| Compound | Symmetry | System | Functional | Remark | Result | observed |
|---|---|---|---|---|---|---|
| monoclinic O6 Si2 Ti1 | C2 | uniaxial strain ∥ [010]: -3.6% | PBE | - | harmonic mean of the directional hole effective masses 2.696 m_0; E_strained − E_unstrained 3.825 meV atom⁻¹; longitudinal stress in uniaxial tension (+) or compression (−) -1.899 GPa | - |
| monoclinic ScAlO3 (scandium orthoaluminate) | C2/m | +3% biaxial strain parallel to (001) | LDA | - | average electron effective mass 1.52 m_0 | - |
| HfS2 (hafnium disulphide) | - | 2D sheet | revPBE | - | harmonic mean of the directional hole effective masses 0.239 m_0 | - |
| monoclinic S1 Sb4 Se2 Te3 | Cm | +4.5% biaxial strain parallel to (010) | PBEsol | - | maximum distance from S to its first-shell neighbors 2.567 angstrom; out-of-plane strain normal to (010) -1.828 % | - |
| tetragonal S4 Si1 Ti1 | P-4m2 | - | LDA | - | harmonic mean of the directional hole effective masses 0.964 m_0; modulus of rigidity (Hill average) 17.85 GPa; Hill-averaged Young's modulus 45.90 GPa; C11 133.6 GPa; C12 0.76 GPa | - |
| cubic LiAlH4 (LAH) | P-43m | (110) in-plane biaxial strain of +1.5%, no out-of-plane cell relaxation | PBE | - | theoretical energy band gap 4.00 eV | - |
| orthorhombic Hf2 Y1 Zr1 | Pmm2 | - | revPBE | - | density of states within about 0.2 eV of the Fermi energy 0.865 states/eV per atom; mean Fermi velocity ⟨vF⟩ 2.686 10⁵ m/s | - |
| cubic calcium titanium oxide | Pm-3m | - | SevenNet-0 (machine-learned potential) | - | compression modulus 176 GPa | CaTiO3 (Pnma): bulk modulus = 175 GPa (ultrasonic interferometry) |
| InBiSe | P3m1 | -0.8% biaxial strain in the (0001) plane | PBE+D3(BJ) | - | density of states within about 0.4 eV of the Fermi energy 0.551 states/eV per atom | - |
| trigonal Bi3 Se1 Te2 | P3m1 | -2.4% biaxial strain parallel to (0001) | HSE06@PBE | doubtful: the step to a band edge, which was taken from another method's bands, may not hold here | theoretical minimum vertical band gap 0.512 eV | - |
| monoclinic In1 O7 Sc1 Si2 | C2 | - | r2SCANh | - | theoretical energy band gap 5.22 eV | - |
| monoclinic Ni1 Pd2 Pt1 Si4 | Pm | -1.5% biaxial strain parallel to (001) | PBE | - | atomic volume 14.3 Å^3/atom | - |
| tetragonal Ge1 Si7 | I-42m | -0.5% biaxial strain parallel to (001) | Tersoff (force field) | - | E_strained − E_unstrained 0.451 meV atom⁻¹; average in-plane stress (σxx + σyy)/2 (tensile > 0) -0.716 GPa | - |
| rhombohedral As3 Ga2 In3 N2 | R3m | - | SevenNet-0 (machine-learned potential) | - | atomic volume 21.8 Å^3/atom | - |
| orthorhombic As1 Br1 In1 Tl1 | Fmmm | +1.5% biaxial strain parallel to (001) | PBE | - | maximum distance from In to its first-shell neighbors 3.076 angstrom; out-of-plane strain normal to (001) -1.256 % | - |
| α-MnS | Fm-3m | - | PBE | not the ground state | density of states within about 0.2 eV of the Fermi energy 0.503 states/eV per atom; mean Fermi velocity ⟨vF⟩ 5.462 10⁵ m/s; spin polarisation near the Fermi level -1.11 %; maximum local spin moment 4.041 μB | ordered moment = 5 μB (α, for Mn, low temperature, neutron diffraction) |
| cubic barium titanium oxide | Pm-3m | +1.5% biaxial strain parallel to (001) | optB86b-vdW | - | average electron effective mass 0.60 m_0 | unstrained BaTiO3 (phase not stated): electron mass = 10 m_e (smallest effective mass, slightly oxygen-deficient) |
| orthorhombic Mg1 O3 Pb1 | Pnma | P = 5 GPa | r2SCAN+D3(BJ) | doubtful: it includes the strain energy of another functional's geometry | relative enthalpy ΔH vs. the R3c polymorph 115.8 meV atom⁻¹ | - |
| trigonal Ca3 I8 Sn1 | P3m1 | - | LDA | - | theoretical energy band gap 2.02 eV | - |
| AlB5Sb6 | Amm2 | - | vdW-DF | doubtful: it relaxed to a cell whose proportions differ from the given one's by over 8% | atomic volume 27.4 Å^3/atom | - |
| trigonal As2 Ge2 Te5 | P-3m1 | uniaxial strain ∥ [11-20]: -1.5% | rev-vdW-DF2 | - | atomic volume 27.5 Å^3/atom | - |
| monoclinic Al5 Cu4 Ni1 | C2/m | - | PET-OMat-S (machine-learned potential) | - | compression modulus 118 GPa | - |
| trigonal Mo1 N3 Ti2 | P-3m1 | - | SevenNet-0 (machine-learned potential) | - | ΔHf -1.26 eV/atom | - |
| tetragonal Ga1 Na1 Te2 | I-42d | - | PBEsol | - | average electron effective mass 0.19 m_0 | - |